SevenNet-l3i5 (machine-learned potential) gives Cd2TeSe (P-4m2) a B0 of 37 GPa.

DFT-LDA gives the (110) facet of P1 Sn1 Sr1 (#129) (9.2 Å film) an electron work function of 3.70 eV.

DFT (PBE) predicts that neutral Al on the Si site (Al_Si) in Al1 Si1 Sr1 (#187) (24-atom cell) has a density of states N(E) averaged over approximately EF ± 0.4 eV of 0.378 states/eV per atom.

DFT (r2SCAN) predicts that a neutral Zn-on-Pd antisite in PdZnAl4 (R-3m) (24-atom cell, from the pure elements) (remark: doubtful: it includes the strain energy of another functional's geometry) has a defect formation energy of 2.10 eV.

r2SCAN+SOC predicts that the (110) facet of La1 Pt2 Si2 (#129) (8.5 Å film) has a density of states N(E) averaged over approximately EF ± 0.2 eV of 0.304 states/eV per atom.

DFT (PBEsol) gives a substitutional P dopant (P_C) in a sheet of carbon (C) (1 in 32) a cell parameter a of 2.474 Å, a vertical height h between the lowest and highest atoms of 1.260 Å, a mean dopant-site bond length (CN = 3) of 1.752 Å and a per-atom area change ΔA/A0 of 1.043 %.

WC predicts that the (010) facet of cobalt monoboride (CoB) (#62) (9.1 Å film) has an electron work function of 5.18 eV.

DFT (PBE) predicts that the (110) facet of double perovskite barium yttrium tantalate (#225) (11.9 Å film) has a calculated minimum vertical band gap of 2.362 eV. When bulk Ba2YTaO6 (Fm-3m) is measured, the band gap is 4.6 eV (powder, diffuse reflectance).